Calculated properties

Na4(OCN)I3 [No. 62] | DFT-HSE06 | theoretical minimum direct band gap: 4.52 eV | theoretical band gap with SOC: 4.27 eV
α-bismuth sesquioxide [No. 14] | DFT-HSE06 | theoretical minimum direct band gap: 3.59 eV; vs expt.: Bi2O3 (β, tetragonal, P-421c): band gap 2.58 eV
Cu2Fe2TeSe3 [No. 5] | DFT-HSE06 | theoretical minimum direct band gap: 1.30 eV | theoretical band gap with SOC: 1.12 eV
Be4MnO5 [No. 31] | r²SCAN+U | theoretical minimum direct band gap: 3.04 eV
Cr2ReO5 [No. 15] | r²SCANh | theoretical minimum direct band gap: 2.38 eV | density: 7.37 g cm⁻³
ScNbO3 [No. 1] | DFT-r2SCAN | theoretical minimum direct band gap: 1.68 eV
Y2RuO6 [No. 19] | DFT-r2SCAN | theoretical minimum direct band gap: 0.30 eV
Ba2NbMoO6 [No. 194] | DFT-HSE06 | theoretical minimum direct band gap: 1.35 eV | density: 6.69 g cm⁻³ | E_compound − E_competing phases: 27 meV/atom
BaCuGaP2 [P21/c] | DFT-HSE06 | theoretical minimum direct band gap: 0.78 eV | density: 5.35 g cm⁻³
GdBiO3 [No. 9] | DFT-HSE06 | theoretical minimum direct band gap: 2.91 eV; vs expt.: GdBiO3 (fluorite-type cubic, Fm-3m): band gap 2.25 eV (powder, UV-Vis diffuse reflectance)
(NH4)4P4O12 [No. 64] | DFT-HSE06 | theoretical minimum direct band gap: 7.29 eV
TeS2 (tellurium disulfide) [No. 5] | DFT-HSE06 | theoretical minimum direct band gap: 2.23 eV
La2PdIrO6 [No. 61] | DFT-r2SCAN | theoretical minimum direct band gap: 0.71 eV
Hf3O5(O2) [P21/c] | r²SCAN+rVV10 | theoretical minimum direct band gap: 4.46 eV
NaRa4B3N6 [No. 229] | DFT-HSE06 | theoretical minimum direct band gap: 3.74 eV
Li2TiF6 [P42/mnm] | DFT-HSE06 | theoretical minimum direct band gap: 6.79 eV
Y2CuHfO6 [No. 26] | DFT-r2SCAN | theoretical minimum direct band gap: 1.12 eV
alpha-PbO2-type germanium(IV) oxide [No. 60] | DFT-HSE06 | theoretical minimum direct band gap: 4.07 eV | density: 6.37 g cm⁻³ | E_compound − E_competing phases: 39 meV/atom; vs expt.: GeO2 (rutile, P42/mnm): band gap 4.68 eV; GeO2 (α, tetragonal, P42/mnm): density 6.239 g/cm³ (293 K)
GaAlZrO5 [No. 2], spin-paired calculation | r²SCAN+U | theoretical minimum direct band gap: 4.63 eV
Al4SbAs3 [No. 215] | DFT-HSE06 | theoretical minimum direct band gap: 1.36 eV
CdTiN2 [No. 33] | DFT-HSE06 | theoretical minimum direct band gap: 3.56 eV | theoretical band gap with SOC: 3.05 eV
GeSeS2 [P212121] | DFT-HSE06 | theoretical minimum direct band gap: 2.44 eV
SiB2CS2 [No. 166] | DFT-HSE06 | theoretical minimum direct band gap: 3.86 eV
PdTi2O6 [No. 65] | r²SCANh | theoretical minimum direct band gap: 1.15 eV | theoretical band gap with SOC: 1.16 eV | density: 5.31 g cm⁻³ | E_compound − E_competing phases: 29 meV/atom
Na2CoAlO4 [P2/c] | DFT-HSE06 | theoretical minimum direct band gap: 4.58 eV
CuTe2Cl [P21/c] | DFT-HSE06 | theoretical minimum direct band gap: 1.38 eV | theoretical band gap with SOC: 1.09 eV; vs expt.: optical gap 1.2 eV (single crystal, 298 K, spectral reflectance)
Ba3Sc2P4 [No. 52] | DFT-r2SCAN | theoretical minimum direct band gap: 1.59 eV
Mg3HfO5 [No. 12], spin-paired calculation | DFT-r2SCAN | theoretical minimum direct band gap: 5.34 eV
CaMnSeO4 [P4/mmm] | r²SCAN+U | theoretical minimum direct band gap: 1.65 eV
NiSO4 (nickelous sulfate) [No. 62] | r²SCAN+U | theoretical minimum direct band gap: 3.87 eV
LiFeGa2Mo2O8 [No. 8] | r²SCAN+U | theoretical minimum direct band gap: 1.76 eV
Mg2ScN2H [No. 160] | DFT-HSE06 | theoretical minimum direct band gap: 3.70 eV